Calculated properties

According to TPSS, monoclinic Ge5HfSi4 in Cm (remark: doubtful: the gap is so narrow that the bands may be crossed or inverted) has a calculated VBM–CBM gap of 0.11 eV. At the PBEsol level, trigonal Ba2S6TiV in P-3m1 (+2.25% (0001) biaxial strain) shows a calculated VBM–CBM gap of 0.00 eV. According to PBEsol, GaAl6P7 in R3m (+3% uniaxial strain along [1-100], other dimensions held) has a calculated VBM–CBM gap of 1.32 eV. In the lab, S (native sulfur, Fddd) shows a band gap of 2.6 eV (approximate). At the GW (G0W0 from PBE) level, trigonal S in P3_221 shows a calculated VBM–CBM gap of 2.93 eV. According to PBE, ZnCu2 in I4/mmm (+2% biaxial strain in the (001) plane, other dimensions held) has a calculated VBM–CBM gap of 0.00 eV. At the HSE06 level, trigonal Ge2SbScTe5 in P3m1 (+2.4% (0001) biaxial strain) shows a calculated VBM–CBM gap of 0.58 eV. At the GW (G0W0 from PBE) level, cubic O4SiTi in F-43m (+1.5% (001) biaxial strain) shows a calculated VBM–CBM gap of 6.79 eV. At the HSE06@PBE level, monoclinic ordered Mg0.5Hg1.5GeSe4 in C2 shows a calculated VBM–CBM gap of 1.24 eV. In experiments on unstrained Ga2PAs (alloy, F-43m), the band gap is 2.0 eV (300 K). At the PBE0@PBE level, Ga2PAs in P-4m2 (on the lattice of Al2PAs) shows a calculated VBM–CBM gap of 2.49 eV. According to PBEsol, cubic AuLi2Sn in F-43m (+2.4% (111) biaxial strain, out-of-plane dimension fixed) has a calculated VBM–CBM gap of 0.00 eV. According to AM05, hexagonal BLuRu in P-62m (+2% (0001) biaxial strain) has a calculated VBM–CBM gap of 0.00 eV. As measured, Mg0.5Zn0.5O (alloy) has a band gap of 4.5 eV (film, metastable solid solution). According to GW (G0W0 from PBE), tetragonal ordered Mg0.5Zn0.5O in P-4m2 (-1.5% (001) biaxial strain) has a calculated VBM–CBM gap of 3.60 eV.